First-principles data

Sr₃PaPu₂N₆ [C2/m]
functional: DFT-r2SCAN
volume: 16.8 Å³/atom

KMnS₂ [C2/c]
functional: DFT-r2SCAN
volume: 26.9 Å³/atom

CoP₄O₁₂ [P-1]
functional: r2SCAN+U
volume: 13.5 Å³/atom

TaIr₅Ga₄ [P4/mmm]
functional: DFT-r2SCAN
volume: 14.2 Å³/atom

potassium bromate (KBrO₃) [R3m]
functional: DFT-r2SCAN
volume: 16.9 Å³/atom
experimental value: volume 16.95 Å³/atom (diffraction)

Tl₂BaPaSe₄ [P2/m]
functional: r2SCAN+rVV10
volume: 32.3 Å³/atom

Zr₇Co₂Au₂ [Imm2]
functional: DFT-r2SCAN
volume: 20.1 Å³/atom

Ta₂Mo₅ [R-3m]
functional: DFT-r2SCAN
volume: 16.2 Å³/atom

La₂I₂Cl [R-3m]
functional: r2SCAN+rVV10
volume: 33.9 Å³/atom

LiNi(CO₃)(SO₄) [P2₁]
functional: r2SCAN+U
volume: 12.0 Å³/atom

Cs₂SrCaCl₆ [Fm-3m]
functional: r2SCAN+rVV10
volume: 33.1 Å³/atom

CuZn₂GaSe₄ [R3m]
functional: DFT-r2SCAN
volume: 22.7 Å³/atom

Na3Y3TcO8 [R-3m]
functional: DFT-r2SCAN
volume: 14.0 Å³/atom

La₂CoSi [R3m]
functional: r2SCAN+rVV10
volume: 27.0 Å³/atom

La₄FeRu₃As₄O₄ [P-4m2]
functional: DFT-r2SCAN
volume: 18.2 Å³/atom

Zr₂RhAu [P4/mmm]
functional: DFT-r2SCAN
volume: 18.7 Å³/atom

HgBeTe₂ [Cm]
functional: r2SCAN+rVV10
volume: 27.9 Å³/atom

Ba₃Rh₂O₉ [R-3c]
functional: DFT-r2SCAN
volume: 14.3 Å³/atom

Cm4Si3S12 [R3c]
functional: DFT-r2SCAN
volume: 21.8 Å³/atom

Zr₈Ni₃Au [C222]
functional: DFT-r2SCAN
volume: 19.0 Å³/atom

calcium orthotellurate (Ca₃TeO₆) [R3]
functional: DFT-r2SCAN
volume: 13.4 Å³/atom

Cs₃Ca₂PaS₆ [C2/m]
functional: r2SCAN+rVV10
volume: 29.4 Å³/atom

TaNb₂Mn₈Al [P3m1]
functional: DFT-r2SCAN
volume: 14.1 Å³/atom

RbNpO₂(CO₃) [Pmn2₁]
functional: DFT-r2SCAN
volume: 17.8 Å³/atom

β-potassium borohydride
functional: DFT-r2SCAN
volume: 11.9 Å³/atom
experimental value: volume 12.01 Å³/atom (diffraction)

Ca₃AtCl₅ [Cmmm]
functional: r2SCAN+rVV10
volume: 30.4 Å³/atom

Pr₂Pd₂O₇ [Fd-3m]
functional: DFT-r2SCAN
volume: 13.0 Å³/atom

NdAuSn [P6₃/mmc]
functional: DFT-r2SCAN
volume: 25.5 Å³/atom

Ga₂GeCl₈ [C2/m]
functional: r2SCAN+rVV10
volume: 26.9 Å³/atom

Au₂Ga₂Sb [P6₃/mmc]
functional: DFT-r2SCAN
volume: 21.0 Å³/atom

K₂SrCeTe₄ [P2/m]
functional: r2SCAN+rVV10
volume: 37.8 Å³/atom

YNbRh₂Sb₂ [Pmn2₁]
functional: DFT-r2SCAN
volume: 21.2 Å³/atom